First-principles data

Q: What does r2SCANh give for tetragonal AgCuB2S4 (space group I-4, No. 82)?
A: The calculated energy gap is 2.81 eV.

Q: What does r2SCAN give for LaAgAu (space group C2/m)?
A: The shear modulus is 13 GPa and the Young modulus is 36 GPa.

Q: What does PBE give for rhombohedral CuNiF6 (space group R-3, No. 148)?
A: The formation energy per atom is -1.48 eV/atom.

Q: What does r2SCAN give for LaRhSbO6 (space group P312)?
A: The mass density is 6.14 g/cm³, the formation energy ΔE_cp relative to the most competing phases is 41 meV per atom and the crystal binding energy relative to isolated atoms is 5.22 eV/atom.

Q: What does PBE give for cubic Ca8Ge (space group Fm-3m, No. 225)?
A: The atomic volume is 40.9 Å3/atom.

Task: estimate the r2SCAN+rVV10 result for tetragonal Cs5S2Cl (space group I4/mcm, No. 140).
Answer: mass density 4.12 g/cm³, formation energy ΔE_cp relative to the most competing phases 47 meV per atom and crystal binding energy relative to isolated atoms 2.92 eV/atom

Q: What does r2SCAN0 give for orthorhombic SiO2 (space group Ima2, No. 46)?
A: The formation energy per atom is -3.09 eV/atom.
When SiO2 (low quartz (α), P3121) is measured, the formation enthalpy is -910.7 kJ/mol (298 K).

Q: What does r2SCAN give for triclinic ordered Rb0.4Na0.6N3 (space group P-1, No. 2)?
A: The calculated energy gap is 4.65 eV.

Q: What does r2SCAN give for YOsB2 (space group Pnma) (no spin)?
A: The atomic volume is 12.4 Å3/atom.

Q: What does r2SCAN give for SrMnN2 (space group P21)?
A: The mass density is 5.04 g/cm³, the formation energy ΔE_cp relative to the most competing phases is 121 meV per atom, the crystal binding energy relative to isolated atoms is 4.37 eV/atom and the N(E_F) is 0.10 per eV per atom.

Task: estimate the r2SCAN result for cubic BaCl2 (space group Fm-3m).
Answer: ε_∞ (r2SCAN) 2.78

Task: estimate the r2SCAN result for rhombohedral Co6H (space group R-3, No. 148).
Answer: maximum local magnetic moment 1.79 μB, saturation magnetization 1.85 T, absolute spin polarisation at the Fermi level 60 % and energy advantage of parallel spin alignment over the best alternative arrangement 132 meV per magnetic atom

Q: What does r2SCAN give for cubic PtBiSb (space group P213, No. 198)?
A: The magnetic moment per atom is 0.00 μ_B/atom.

Q: What does PBE give for La3Ir5Si (space group P-3m1)?
A: The atomic volume is 19.0 Å3/atom.

Q: What does r2SCAN give for tetragonal LiAlH4 (space group I41/a, No. 88)?
A: The atomic volume is 8.9 Å3/atom.
Experimentally, LiAlH4 (P21/c) has a volume of 11.47 Å³/atom (diffraction).

Q: What does r2SCAN give for hexagonal LiYCl2 (space group P63/mmc, No. 194) (spin polarisation off)?
A: The bulk modulus B is 45 GPa.